## rhombohedral In4AlP5 (space group #160)
PBE results
calculated bandgap energy: 0.78 eV
measured: Al0.2In0.8P (P63mc): band gap = 1.8 eV (nanostructure, 300 K, broad cathodoluminescence peak assigned to the shell)

## Ba2HgCoO4 (space group P4/mmm)
PBEsol results
crystallographic density D_x: 7.108 g cm⁻³
average nearest-neighbor distance: 2.149 Å
cell length a: 3.756 Å
c: 9.905 Å
mean distance d_avg of the 4 nearest atoms from the Co site: 1.878 Å

## Fe3Au3O8 (space group R32), -3% biaxial strain in the (0001) plane, other dimensions held
PBEsol results
near-Fermi-level density of states (DOS, window half-width ≈ 0.4 eV): 0.549 states/eV per atom
spin polarization ratio near the Fermi energy: -64.66 %
largest local magnetic moment (spin contribution): 2.264 μ_B

## cubic AgCu2In (space group #216)
PBEsol results
near-Fermi-level density of states (DOS, window half-width ≈ 0.2 eV): 0.267 states/eV per atom
average electron speed at the Fermi level: 12.83 10⁵ m/s

## rhombohedral Sc3InN4 (space group #166), uniaxial [1-100] strain of +3.6%
LAK results
calculated lowest direct bandgap: 2.172 eV

## HfSSe, nanosheet
MACE-MPA-0 (machine-learned potential) results
minimum optical phonon frequency ω_min at the Γ point (imaginary modes negative): 115.7 cm⁻¹

## trigonal Ga3P2As (space group #156), lattice fixed to that of In3P2As
GFN1-xTB (tight binding) results
C44: 24.64 GPa
Poisson's ratio ν_H in the Hill approximation: 0.144
polycrystalline P-wave velocity: 4.211 km s⁻¹
speed of sound (shear waves, polycrystal): 2.716 km s⁻¹
Debye temperature from elastic constants: 295.7 K

## rhombohedral NaLiNb2O6 (space group #146)
PBE results
conduction-band effective mass: 1.27 mₑ

## monoclinic Y5InN6 (space group #10)
PET-MAD-S 1.6 (machine-learned potential) results
volume per atom: 14.4 Å^3/atom

## NbTaC (space group R3m)
SevenNet-0 (machine-learned potential) results
minimum optical phonon frequency ω_min at the Γ point (imaginary modes negative): 139.0 cm⁻¹

## tetragonal W2CoAl5 (space group #123)
PBEsol results
crystallographic density D_x: 8.169 g cm⁻³
average nearest-neighbor distance: 2.642 Å
cell length a: 3.736 Å
c: 8.177 Å
mean distance d_avg of the 12 nearest atoms from the Co site: 2.680 Å

## hexagonal NbMoN2 (space group #174)
rSCAN results
near-Fermi-level density of states (DOS, window half-width ≈ 0.4 eV): 0.495 states/eV per atom